PbGe6O14 in C2/m | r²SCAN+rVV10 | density 7.05 g cm⁻³ | energy relative to the most stable decomposition products 35 meV per atom | cohesion energy 4.96 eV atom⁻¹
TlAsS₂ in R3̄, No. 148 | hybrid DFT (HSE06) | theoretical bandgap 2.34 eV; vs measured: TlAsS2 (lorandite, P21/c): band gap 2.25 eV (single crystal, polarized optical spectroscopy)
ThCr2Si2-type Ni₂SmAs₂(103) surface | RPBE | E_ad of O using RPBE 0.05 eV | CO adsorption energy (RPBE) -0.91 eV | O adsorption energy minus CO adsorption energy (RPBE) 0.97 eV
PtK₄O₅ in C2, No. 5 | DFT (r2SCAN) | energy relative to the most stable decomposition products 105 meV per atom
ScTi10Pt2B18 in Cmmm | DFT (r2SCAN) | theoretical bandgap 0.00 eV
VAl₃O₆ in R32, No. 155 | r²SCAN+U | maximum local magnetic moment 1.53 Bohr magnetons | saturation magnetic polarisation J_s 0.00 T | energy of the lowest non-ferromagnetic order relative to the ferromagnetic state -2 meV per magnetic atom
Nb6Tc7Al in R-3, (3-2-12) surface | DFT (r2SCAN) | γ_surf 2.83 J/m2
NiB₃₆N₃₆ in P3m1, No. 156 | r²SCAN+rVV10 | average volume per atom 8.9 Å³/atom
Pd₃Cl₈ in R3̄m, No. 166 | DFT (r2SCAN) | magnetic moment 0.00 μB per atom
InLa₅N₄ in P6₃/mmc, No. 194 | DFT (r2SCAN) | incompressibility 89 GPa
RbKNa₂Bi₂Si₂O₁₃C₂(001) surface in P1̄, No. 2 | band alignment (HSE06, as a correction to r²SCAN+rVV10) | lowest barrier to carrier injection from silicon with the HSE06 hybrid functional -0.96 eV | energy barrier for hole transfer from silicon at the most stable face with the HSE06 hybrid functional -0.96 eV | HSE06 electron injection barrier from silicon at the most stable face 4.85 eV
V₈Nb₇AsO₃₂ in P1, No. 1 | r²SCAN+U | density 5.31 g cm⁻³
rhombohedral C60 polymer (C) | r²SCAN+rVV10 | formation energy 0.44 eV atom⁻¹; vs measured: C (diamond, Fd-3m): formation enthalpy 1.895 kJ/mol, or 0.01964 eV/atom (298 K)
CrCuO₄ in Cmcm, No. 63 | r²SCAN+U+rVV10 | theoretical bandgap 1.55 eV
Au₁₁PtTa₄Ti₈C₈ in R3̄m, No. 166 | DFT (r2SCAN) | density 13.04 g cm⁻³ | energy relative to the most stable decomposition products 33 meV per atom | cohesion energy 6.06 eV atom⁻¹ | Fermi-level density of states 0.34 per eV per atom
ThSi in Cmcm, No. 63 | DFT (r2SCAN) | rigidity modulus 31 GPa | E 85 GPa